{"compound": "orthorhombic Cu2ZnTiS2Se2", "space_group": "Aem2", "method": "hybrid DFT (HSE06)", "remark": "doubtful: it includes the strain energy of another functional's geometry", "E_f [eV atom⁻¹]": -0.73}
{"compound": "orthorhombic Ir2Sn", "space_group": "Pnma", "method": "hybrid DFT (HSE06)", "E_f [eV atom⁻¹]": -0.09}
{"compound": "monoclinic ZrSnTeS2Se", "space_group": "Cm", "method": "r2SCAN+rVV10", "E_f [eV atom⁻¹]": -0.92}
{"compound": "monoclinic ordered CaSi0.25Ge0.75", "space_group": "Cm", "method": "hybrid DFT (HSE06)", "E_f [eV atom⁻¹]": -0.64}
{"compound": "Fr3CsBrCl3", "space_group": "Amm2", "method": "hybrid DFT (HSE06)", "E_f [eV atom⁻¹]": -1.98}
{"compound": "tetragonal YCo2Ge2", "space_group": "I4/mmm", "method": "DFT (PBEsol)", "E_f [eV atom⁻¹]": -0.68}
{"compound": "NbMo3Se6Te2", "space_group": "P3m1", "method": "r2SCAN+D3(BJ)", "E_f [eV atom⁻¹]": -0.68}
{"compound": "tetragonal Nb2Al", "space_group": "I4/mmm", "method": "DFT (PBEsol)", "E_f [eV atom⁻¹]": -0.16}
{"compound": "Li2N2C2SO", "space_group": "Pm", "method": "rev-vdW-DF2", "E_f [eV atom⁻¹]": -0.75}
{"compound": "monoclinic Ru2NiCu5", "space_group": "C2/m", "method": "DFT (PBEsol)", "E_f [eV atom⁻¹]": 0.24}
{"compound": "trigonal ordered Mo0.25W0.75S1.75Te0.25", "space_group": "P3m1", "method": "optB86b-vdW", "E_f [eV atom⁻¹]": -0.85}
{"compound": "rhombohedral InGaAl5As7", "space_group": "R3m", "method": "r2SCAN+SOC", "remark": "doubtful: it includes the strain energy of another functional's geometry", "E_f [eV atom⁻¹]": -0.56}
{"compound": "La2YO2", "space_group": "I4/mmm", "method": "DFT (r2SCAN)", "E_f [eV atom⁻¹]": -2.26}
{"compound": "tetragonal Ac2HfN2Te2", "space_group": "I4/mmm", "method": "SevenNet-0 (machine-learned potential)", "E_f [eV atom⁻¹]": -1.57}
{"compound": "KNbO3", "space_group": "P4mm", "method": "WC", "E_f [eV atom⁻¹]": -2.62, "measured": "KNbO3 (orthorhombic perovskite, Amm2): formation enthalpy -1336 kJ/mol (powder, 298 K, oxide melt solution calorimetry with thermochemical cycle)"}
{"compound": "monoclinic MgVSbO6", "space_group": "Cm", "method": "hybrid DFT (HSE06)", "E_f [eV atom⁻¹]": -2.06}
{"compound": "triclinic ordered CuIn0.5Al0.5STe0.5Se0.5", "space_group": "P1", "method": "r2SCAN-L", "remark": "doubtful: it includes the strain energy of another functional's geometry", "E_f [eV atom⁻¹]": -0.61}
{"compound": "Ca2CoZnO6", "space_group": "C2/m", "method": "DFT (r2SCAN)", "E_f [eV atom⁻¹]": -1.89}
{"compound": "rhombohedral Ga4PBi3", "space_group": "R3m", "method": "optB88-vdW", "remark": "doubtful: it includes the strain energy of another functional's geometry", "E_f [eV atom⁻¹]": -0.01}
{"compound": "orthorhombic ordered Ta0.5Nb0.5Pt4", "space_group": "Cmmm", "method": "hybrid DFT (HSE06)", "E_f [eV atom⁻¹]": -0.42}
{"compound": "LaPd2", "space_group": "Fd-3m", "method": "DFT (r2SCAN)", "remark": "doubtful: two programs disagree under PBEsol", "E_f [eV atom⁻¹]": -0.82}
{"compound": "tetragonal BaYCuNiO5", "space_group": "P4mm", "method": "r2SCAN-L", "E_f [eV atom⁻¹]": -2.16}
{"compound": "Ti4AlN4", "space_group": "I4/m", "method": "RPA@r2SCAN", "E_f [eV atom⁻¹]": -1.42}
{"compound": "Mg2Hg3S2Te3", "space_group": "R3m", "method": "MACE-MPA-0 (machine-learned potential)", "E_f [eV atom⁻¹]": -0.48}